DFT results

| crystal | space group | system | theory | remark | result | experiment |
|---|---|---|---|---|---|---|
| SrAu2Ga2 | P4/nmm, No. 129 | P = 1 GPa | LDA | - | V/N 20.2 Å3/atom | - |
| ZnGaAsS | R3m, No. 160 | biaxial ε∥ = +0.8%, (0001) plane | r²SCAN | - | calculated minimum direct band gap 1.472 eV | - |
| LaIrSbO6 | P312, No. 149 | - | MACE-MPA-0 (machine-learned potential) | - | compression modulus 130 GPa | - |
| VMo2PtS8 | P2/m, No. 10 | - | r2SCAN+rVV10 | - | net spin moment 0.10 μ_B/atom | - |
| Cs3PSeS2 | Cm, No. 8 | ordering with Cm symmetry, 33% of pairs unlike | PBEsol | - | formation energy per atom -0.95 eV atom⁻¹ | - |
| MnZn12 | Im-3, No. 204 | - | r²SCAN | - | net spin moment 0.27 μ_B/atom | - |
| Ni3Sn-type Ni3In | - | P = 4 GPa | HSE12s | - | DOS within ~0.2 eV of EF 0.350 states/eV per atom; degree of spin polarisation around EF -40.87 %; highest spin magnetic moment among all atomic sites 0.834 μ_B | - |
| C10H8ClN3 | P-1 | - | HSE06+D3(BJ) | - | frequency of the lowest Γ-point optical mode (negative values denote imaginary frequencies) 29.51 1/cm | - |
| Pd3Pt2Fe3 | R-3m, No. 166 | - | PBEsol+DMFT | not the ground state | largest long-lived d-shell local moment in the paramagnetic state 2.854 μ_B; largest instantaneous d-shell magnetic moment 2.991 μ_B | - |
| NiFe | P4/nmm, No. 129 | - | MEAM (force field) | - | V/N 11.4 Å3/atom | NiFe (P4/mmm): volume 11.49 Å³/atom (diffraction) |
| Hf2Nb2C3 | C2/m, No. 12 | - | LDA | doubtful: it includes the strain energy of another functional's geometry | formation energy per atom -0.82 eV atom⁻¹ | - |
| Sr2CaMgCu4Sb4 | C2/m, No. 12 | ε_biax = +1% in the (001) plane, all other strains zero | HSE06 | - | calculated Eg 0.00 eV | - |
| Mg4ZnSSe4 | P1, No. 1 | ε_[001] = -2%, uniaxial | r²SCAN | - | calculated minimum direct band gap 3.093 eV | - |
| PtPd6Au | P4/mmm, No. 123 | - | EAM (force field) | - | V/N 14.9 Å3/atom | - |
| Fe6C3N2 | R-3m, No. 166 | - | r²SCAN | doubtful: a missing or small moment may come from starting with too little spin, or none | elastic stiffness c33 230.7 GPa; elastic stiffness c44 93.79 GPa | - |
| RuGa2 | Fddd | - | GW (G0W0 from r2SCAN) | - | calculated minimum direct band gap 1.464 eV | - |